Calculated properties

## V5CoPt4 in #123
r2SCAN+rVV10 results
N(E) within ~0.2 eV of E_F: 0.755 states/eV per atom

## Zn3Se2Te(010) in #9, film thickness 12.3 Å
r2SCAN+D4 results
ionization potential (IP): 5.73 eV

## Bi2Sb4STe8 in #1, In_Bi (next to 2 S and 4 Te), 1 out of 4
PBEsol+D3(BJ) results
remark: doubtful: it includes the strain energy of another functional's geometry
substitution energy: 0.13 eV

## LiSrBi(100) in #62, film thickness 12.1 Å
PBEsol results
remark: doubtful: the cells may differ in a second way, such as a distortion that only some of them made, so their differences needn't come from the stated change
surface energy per unit area: 0.82 J/m²

## TaW2Mo8(001) in #12, film thickness 17.8 Å
optPBE-vdW results
remark: doubtful: it includes the strain energy of another functional's geometry
surface energy per unit area: 3.31 J/m²

## Mg2Rh3In in #65, Mg_Rh^0 (next to 4 In and 4 Mg), 54-atom cell, μ_i = μ_i(pure element)
r2SCAN results
remark: doubtful
ΔE_f: 0.45 eV

## ScZnSn(010) in #62, film thickness 8.6 Å
HSE06 results
work function φ: 4.27 eV

## Mg2CrMn3S8 in #166, V_Mn^0, 28-atom cell, μ_i = μ_i(pure element)
PET-OMat-S (machine-learned potential) results
ΔE_f: 2.48 eV

## Zr2InAl in #119
PET-OMat-S (machine-learned potential) results
shear modulus (VRH average): 44.23 GPa
polycrystalline Young's modulus (Hill): 114.4 GPa
C11: 143.8 GPa
C12: 114.2 GPa
C13: 37.62 GPa
C33: 170.2 GPa

## Sn2AsTe in #164, Se_Te (site 2 of 2), 1 out of 9
PBEsol results
substitution energy: -0.27 eV

## AgTaS3 in #63, Mg_Ag, 1 out of 6
r2SCAN results
N(E) within ~0.4 eV of E_F: 0.146 states/eV per atom

## AgMnInTe3 in #1, Te_i^0, 36-atom cell, μ_i = μ_i(pure element)
r2SCAN results
ΔE_f: 1.53 eV

## Zr3Ta4C7 in #1
PBEsol results
N(E) within ~0.4 eV of E_F: 0.274 states/eV per atom

## wolframite-type nickel molybdate in #13
SOGGA results
remark: not the ground state
maximum atom-resolved spin moment: 1.495 μ_B
observed: NiMoO4 (C2/m): ordered moment = 1.62 μB (for Ni, 1.5 K, neutron powder diffraction)

## Cd2ZnSe3 in #44, Au_Cd, 1 out of 10
r2SCAN results
unit-cell parameter a: 4.169 Å
length of lattice vector b: 12.63 Å
lattice parameter c: 6.022 Å
average distance from the dopant site to its 4 nearest neighbors: 2.589 Å
volume change per atom: -0.846 %

## Ga2SeS, 2D form
r2SCAN results
ionization potential (IP): 6.22 eV